Simulation summary

tetragonal Ba2MgBiN (P4/mmm) by r2SCAN+rVV10 => density 6.10 g/cm³, energy above competing phases 253 meV/atom, cohesive energy 3.54 eV/atom, states at Fermi level 0.08 per eV per atom
hexagonal Hf5Pt3B (P63/mcm) by r2SCAN+rVV10 => volume 17 Å³ per atom
tetragonal Ag2BaSiTe4 (I-42m) by PBE => formation energy -0.5 eV per atom
Mg(ClO4)2 (P21/c) by r2SCAN+rVV10 => volume 13 Å³ per atom; vs lab value: volume 12.82 Å³/atom (296 K, diffraction)
Y2MgFe3 (R-3m) by r2SCAN => formation energy 0.1 eV per atom
TiNbSi (I4/mmm) by r2SCAN => density 5.92 g/cm³, cohesive energy 5.92 eV/atom, states at Fermi level 0.59 per eV per atom
tetragonal Th2Al (I4/mcm) by r2SCAN => volume 28 Å³ per atom
Li3GdBr6 (C2/m) by PBE => volume 28 Å³ per atom
tetragonal SrCo2S2 (I4/mmm) by r2SCAN => largest atomic moment 1.89 μB, magnetisation 0.55 T, size of the spin polarisation at Fermi level 100 %, lead of parallel spins over the best other order 8 meV per magnetic atom
tetragonal OsAu2Be3 (P4/mmm) by r2SCAN => magnetic moment 0.0 μB per atom
Cs2NiBr6 (P63mc), no spin by r2SCAN+rVV10 => formation energy -1.1 eV per atom
orthorhombic Pb2Cu5O8 (Imm2) by r2SCAN => density 6.93 g/cm³, energy above competing phases 61 meV/atom, cohesive energy 4.00 eV/atom
LiBaFeSe3 (C2/m) by r2SCAN+rVV10 => density 4.82 g/cm³, cohesive energy 4.12 eV/atom
hexagonal LiGeP (P63mc) by r2SCAN => formation energy -0.4 eV per atom
hexagonal Ti2CrIr3Ga3 (P63/mcm) by PBE => largest atomic moment 2.70 μB, magnetisation 0.00 T, size of the spin polarisation at Fermi level 0.0 %, lead of parallel spins over the best other order -320 meV per magnetic atom
NaZnAs (P4/nmm) by PBE => volume 21 Å³ per atom